G0W0 with the Bethe-Salpeter equation (from r²SCAN) predicts that CaGe4O9 (space group #150) has a calculated optical gap by G0W0 and the Bethe-Salpeter equation of 5.56 eV, an energy of the lowest direct exciton by G0W0 and the Bethe-Salpeter equation of 5.63 eV and a calculated binding energy of the exciton that the optical gap counts of 0.52 eV. G0W0 with the Bethe-Salpeter equation (from r²SCAN) gives zirconium molybdate (space group #164) a calculated optical gap by G0W0 and the Bethe-Salpeter equation of 4.05 eV, an energy of the lowest direct exciton by G0W0 and the Bethe-Salpeter equation of 4.10 eV and a calculated binding energy of the exciton that the optical gap counts of 1.38 eV. G0W0 with the Bethe-Salpeter equation (from r²SCAN) gives spinel sodium molybdate a calculated optical gap by G0W0 and the Bethe-Salpeter equation of 4.62 eV, an energy of the lowest direct exciton by G0W0 and the Bethe-Salpeter equation of 4.65 eV and a calculated binding energy of the exciton that the optical gap counts of 2.86 eV. As measured, it has an optical gap of 4.57 eV (absorption edge from [F(R)hv]^2 plot, UV-Vis diffuse reflectance). G0W0 with the Wannier-Mott model (from r²SCAN) predicts that cubic lithium zinc antimonide (remark: estimated for the indirect exciton, with the direct one at 1.63 eV, and with the binding by the Wannier-Mott model) has a calculated optical gap by G0W0 and the Bethe-Salpeter equation of 1.54 eV. G0W0 with the Bethe-Salpeter equation (from r²SCAN) predicts that Ag(SO2)(AsF6) (space group P21/c) has a calculated optical gap by G0W0 and the Bethe-Salpeter equation of 3.62 eV, an energy of the lowest direct exciton by G0W0 and the Bethe-Salpeter equation of 3.62 eV and a calculated binding energy of the exciton that the optical gap counts of 2.87 eV. G0W0 with the Bethe-Salpeter equation (from r²SCAN) gives Rb2BaCl6 (space group P-1) a calculated optical gap by G0W0 and the Bethe-Salpeter equation of 3.00 eV, an energy of the lowest direct exciton by G0W0 and the Bethe-Salpeter equation of 3.00 eV and a calculated binding energy of the exciton that the optical gap counts of 2.33 eV. G0W0 with the Bethe-Salpeter equation (from r²SCAN) gives wolframite-type scandium niobate (space group #13) a calculated optical gap by G0W0 and the Bethe-Salpeter equation of 4.79 eV, an energy of the lowest direct exciton by G0W0 and the Bethe-Salpeter equation of 4.81 eV and a calculated binding energy of the exciton that the optical gap counts of 0.78 eV. In the lab, it shows a band gap of 4.8 eV (monoclinic wolframite-type, powder, UV-vis diffuse reflectance). G0W0 with the Bethe-Salpeter equation (from r²SCAN) predicts that magnesium pyrosulfate (space group #2) has a calculated optical gap by G0W0 and the Bethe-Salpeter equation of 8.24 eV, an energy of the lowest direct exciton by G0W0 and the Bethe-Salpeter equation of 8.24 eV and a calculated binding energy of the exciton that the optical gap counts of 1.87 eV.